- Al3InN4 (P3m1, #156), uniaxial strain ∥ [0001]: -3.6%: PBEsol volume per atom 11.4 Å^3/atom
- ZrHf3S6Se2 (Cm, #8), biaxial ε∥ = +2.4%, (100) plane: MACE-MPA-0+D3(BJ) (machine-learned potential) volume per atom 23.1 Å^3/atom
- MgAg2GeTe4 (I-4): PBEsol volume per atom 30.9 Å^3/atom
- M'-lutetium tantalate (P2/c, #13), uniaxial strain ∥ [010]: +1.5%: r2SCAN volume per atom 12.1 Å^3/atom [measured: unstrained LuTaO4 (P2/c): volume = 11.92 Å³/atom (diffraction)]
- RuCo2NiSi8 (Pmmm), +0.75% biaxial strain in the (001) plane: PBEsol volume per atom 13.2 Å^3/atom
- L12 Ag3Mg (Pm-3m, #221): EAM (force field) volume per atom 18.2 Å^3/atom [measured: volume = 17.34 Å³/atom (diffraction)]
- Ga3Al3As5Bi (P3m1, #156): PBE volume per atom 25.2 Å^3/atom
- AlNbO4 (aluminium niobate) (Pbcn, #60), biaxial ε∥ = -2.4%, (001) plane: PBEsol volume per atom 9.8 Å^3/atom
- LiPF6 (lithium hexafluorophosphate) (R-3, #148): PBEsol volume per atom 11.0 Å^3/atom
- WS2 (tungsten disulphide) (P6_3/mmc, #194), biaxial ε∥ = +1.5%, (0001) plane: PBE+D3(BJ) volume per atom 17.9 Å^3/atom [measured: unstrained WS2 (P63/mmc): volume = 17.68 Å³/atom (diffraction)]
- MoW3O12 (P4, #75): PBE volume per atom 14.2 Å^3/atom
- tetragonal potassium hexabromostannate: PBE volume per atom 35.5 Å^3/atom